First-principles data

hexagonal gallium monophosphide
functional: LDA
lowest zone-center optical phonon frequency (negative if imaginary): 74.01 cm^-1

Al1 Ga2 In1 Sb4 in Pmm2
functional: SevenNet-0 (machine-learned potential)
lowest zone-center optical phonon frequency (negative if imaginary): 40.61 cm^-1

Al1 Ga1 N2 in P3m1, (0001) biaxial strain, ε = +1.5%
functional: PBE
lowest zone-center optical phonon frequency (negative if imaginary): 185.8 cm^-1
one-third of the trace of the high-frequency dielectric tensor: 5.242
mean long-wavelength refractive index: 2.289
birefringence Δn (ne − no): 0.020
expt.: Al0.5Ga0.5N (alloy, P63mc): electronic permittivity 4.4 (film, in the basal plane, infrared ellipsometry)

CaF2-type cobalt disilicide, +3% [111] uniaxial strain, lateral dimensions fixed
functional: PBE
lowest zone-center optical phonon frequency (negative if imaginary): 293.6 cm^-1

Al4 As3 Sb1 in P-43m
functional: PBEsol
lowest zone-center optical phonon frequency (negative if imaginary): 77.95 cm^-1

2H-tungsten(IV) selenide
functional: PBE+D3(BJ)
lowest zone-center optical phonon frequency (negative if imaginary): 26.56 cm^-1
one-third of the trace of the high-frequency dielectric tensor: 13.09
mean long-wavelength refractive index: 3.618
expt.: refractive index 4.5

CsAu4Se3 in P4/mmm
functional: PET-OMAD-S (machine-learned potential)
lowest zone-center optical phonon frequency (negative if imaginary): -61.30 cm^-1

ScInN2 in R-3m, at 4 GPa
functional: PET-MAD-S 1.6+D3(BJ) (machine-learned potential)
lowest zone-center optical phonon frequency (negative if imaginary): 168.2 cm^-1

Co1 Fe1 Pt2 in P4/mmm
functional: EAM (force field)
lowest zone-center optical phonon frequency (negative if imaginary): 102.8 cm^-1

Ga10 Hf1 Mn2 Sr1 in Pmmm
functional: MACE-MPA-0 (machine-learned potential)
lowest zone-center optical phonon frequency (negative if imaginary): 24.93 cm^-1

marcasite-type ruthenium diphosphide in Pnnm
functional: LDA
lowest zone-center optical phonon frequency (negative if imaginary): 193.4 cm^-1

C8 Si7 Sn1 in Pm, shear strain of +2.25% between the [010] and [001] directions
functional: r2SCAN
lowest zone-center optical phonon frequency (negative if imaginary): 127.0 cm^-1
one-third of the trace of the high-frequency dielectric tensor: 6.966
mean long-wavelength refractive index: 2.639

4H-carborundum in P6_3mc, 9 GPa
functional: PBE
lowest zone-center optical phonon frequency (negative if imaginary): 190.7 cm^-1
one-third of the trace of the high-frequency dielectric tensor: 7.029
expt.: SiC (4-layer polytype, P63mc) at ambient pressure: electronic permittivity 6.78 (along c, fit to measured refractive indices)

Mg2 S3 Zn1 in P-3m1
functional: PBEsol
lowest zone-center optical phonon frequency (negative if imaginary): 100.3 cm^-1
one-third of the trace of the high-frequency dielectric tensor: 6.599
mean long-wavelength refractive index: 2.569
birefringence Δn (ne − no): -0.045

Mo1 Se4 W1, sheet, +1.5% in-plane uniaxial strain perpendicular to the shortest lattice vector
functional: Stillinger-Weber (force field)
lowest zone-center optical phonon frequency (negative if imaginary): 120.8 cm^-1

CsInP2S6 in Imm2
functional: PET-OMat-S+D3(BJ) (machine-learned potential)
lowest zone-center optical phonon frequency (negative if imaginary): 24.20 cm^-1

C1 N1 Ta1 W1 in R3m
functional: PET-MAD-S 1.6 (machine-learned potential)
lowest zone-center optical phonon frequency (negative if imaginary): 134.2 cm^-1

h-BN in P63/mmc, -1% uniaxial strain along [1-100]
functional: vdW-DF-cx
lowest zone-center optical phonon frequency (negative if imaginary): 50.36 cm^-1

BaAl2SnO6 in R32
functional: MACE-MPA-0 (machine-learned potential)
lowest zone-center optical phonon frequency (negative if imaginary): -210.0 cm^-1

N6 Nb1 Ta5 in Cm
functional: PET-MAD-S 1.6 (machine-learned potential)
lowest zone-center optical phonon frequency (negative if imaginary): 147.6 cm^-1

TaW6 in Fmmm
functional: GFN1-xTB (tight binding)
lowest zone-center optical phonon frequency (negative if imaginary): 46.75 cm^-1

Mg1 O8 W2 Zn1 in P2, (001) biaxial strain, ε = +1%
functional: PBE
lowest zone-center optical phonon frequency (negative if imaginary): 82.82 cm^-1
one-third of the trace of the high-frequency dielectric tensor: 4.762
mean long-wavelength refractive index: 2.182

Ba3 P2 S1 Zn1 in P4/mmm
functional: PET-MAD-S 1.6 (machine-learned potential)
lowest zone-center optical phonon frequency (negative if imaginary): 36.97 cm^-1

Ga1 In1 N2 in P3m1
functional: PBEsol
lowest zone-center optical phonon frequency (negative if imaginary): 104.3 cm^-1